First-principles data

SevenNet-0 (machine-learned potential) run on rhombohedral Pb2SeTe (R3m, rhombohedral), antimony replacing selenium (SbSe), on 1 of 7 sublattice sites finished: energy of substitution = 1.20 eV
r²SCAN run on matlockite-type GdOCl, sulfur replacing chlorine (SCl), on 1 of 8 sublattice sites finished: energy of substitution = 3.01 eV
r²SCAN run on wurtz-stannite MgCu2SiS4, boron replacing silicon (BSi), on 1 of 4 sublattice sites finished: energy of substitution = 1.36 eV
GW (G0W0@PBE) run on tetragonal Ca2ZnN2 (I4/mmm, tetragonal) finished: computed band gap Eg = 1.44 eV [observed: band gap 1.6 eV (crystalline Ca2ZnN2, powder)]
r²SCAN run on monoclinic CdZnSe2 (C2, monoclinic), bismuth replacing selenium (BiSe) (next to 1 Cd and 3 Zn), on 1 of 18 sublattice sites finished: total magnetization of the cell = 1 Bohr magnetons, maximum spin magnetic moment on a single atom = 0.239 Bohr magnetons
r²SCAN run on trigonal TaWSSe3 (P3m1, trigonal), gallium replacing tungsten (GaW) (next to 6 Se), on 1 of 6 sublattice sites (remark: doubtful: it includes the strain energy of another functional's geometry) finished: energy of substitution = 3.49 eV
r²SCAN+D3(BJ) run on tetragonal LiYB4H16 (P-42m, tetragonal), neutral hydrogen vacancy (VH) (site 1 of 3), 44-atom supercell, referenced to the pure elements finished: defect formation enthalpy ΔHf = 1.86 eV
GFN1-xTB (tight binding) run on wurtzite SiGe (P63mc, hexagonal) finished: elastic stiffness c44 = 29.96 GPa, Poisson's ratio from the Hill-averaged bulk and shear moduli = 0.284, longitudinal sound velocity vl (polycrystalline) = 5.920 km/s, vt (polycrystal) = 3.252 km/s, Debye temperature (elastic) = 378.6 K
GGA-PBEsol run on orthorhombic Cd2HgS2Te (Imm2, orthorhombic) finished: G_VRH = 15.60 GPa, VRH Young's modulus = 42.62 GPa, Poisson's ratio from the Hill-averaged bulk and shear moduli = 0.366, longitudinal sound velocity vl (polycrystalline) = 3.461 km/s, vt (polycrystal) = 1.591 km/s, Debye temperature (elastic) = 176.3 K
GGA-PBEsol run on tetragonal PtPdCuSn (I-4m2, tetragonal), nickel replacing platinum (NiPt), on 1 of 8 sublattice sites finished: energy of substitution = 0.57 eV
GGA-PBEsol run on tetragonal NbFeNi2 (100) surface (I4/mmm, tetragonal), 3.6-Å-thick slab finished: specific surface energy = 2.74 J m-2
rVV10 run on monoclinic HfTaS2Se2 (Cm, monoclinic), atomically thin sheet, N = 2 layers finished: computed band gap Eg = 0.00 eV
GGA-PBEsol run on anti-rutile Ti2N, oxygen replacing nitrogen (ON), on 1 of 8 sublattice sites finished: mean density of states in a window of roughly ±0.4 eV centred on EF = 0.505 states/eV per atom
GGA-PBEsol run on hexagonal Ti3Ni3GeSi2 (10-10) surface (P-62m, hexagonal), 15.8-Å-thick slab finished: specific surface energy = 2.91 J m-2
TASK run on KNa2P, (110)-oriented slab, slab thickness of about 8 Å, surface indexed in the ordered cell finished: electron affinity = 0.78 eV
HSE run on trigonal Ta5VCN5 (P3m1, trigonal), tungsten replacing vanadium (W_V), on 1 of 4 sublattice sites (remark: doubtful: it includes the strain energy of another functional's geometry) finished: energy of substitution = 1.24 eV
r²SCAN run on triclinic Ag2Mo2O7, mercury replacing silver (HgAg) (5-fold site), on 1 of 8 sublattice sites finished: energy of substitution = 0.76 eV
PET-MAD-S 1.6 (machine-learned potential) run on Cd4HgSeTe4 (Cm), (010) surface, 9.1 Å film finished: specific surface energy = 0.26 J m-2
r²SCAN run on tetragonal AgCd2BSe4 (I-4, tetragonal) finished: ΔHf = -0.41 eV per atom
GGA-PBEsol run on orthorhombic Ga5NP4 (100) surface (Imm2, orthorhombic), 7.4-Å-thick slab finished: electron affinity = 4.08 eV
GGA-PBEsol run on chalcopyrite ZnSnP2, copper replacing tin (CuSn), on 1 of 8 sublattice sites (remark: doubtful) finished: energy of substitution = 1.65 eV
PBEsol+DMFT run on cubic Ti6Sn2O (111) surface (Fm-3m, cubic), 14.3-Å-thick slab finished: highest long-lived on-site d-electron moment in the paramagnetic (PM) phase = 0.537 Bohr magnetons, largest instantaneous d-shell magnetic moment = 1.728 Bohr magnetons, quasi-particle mass in units of the bare band mass = 1.437
GGA-PBEsol run on tetragonal KMnSb (P4/nmm, tetragonal) (remark: not the ground state) finished: mean density of states in a window of roughly ±0.2 eV centred on EF = 0.687 states/eV per atom, spin polarisation of the electronic states near the Fermi level = -18.53 %, maximum spin magnetic moment on a single atom = 3.596 Bohr magnetons [observed: ordered moment 4.1 μB (powder, for Mn, 11 K, neutron diffraction)]
r²SCAN run on orthorhombic W2TiVO8 (Imm2, orthorhombic), neutral oxygen vacancy (Vac_O) (site 2 of 4), periodic cell with 36 atoms finished: mean density of states in a window of roughly ±0.4 eV centred on EF = 0.301 states/eV per atom, spin polarisation of the electronic states near the Fermi level = 16.30 %, total magnetization of the cell = 3.641 Bohr magnetons, maximum spin magnetic moment on a single atom = 1.478 Bohr magnetons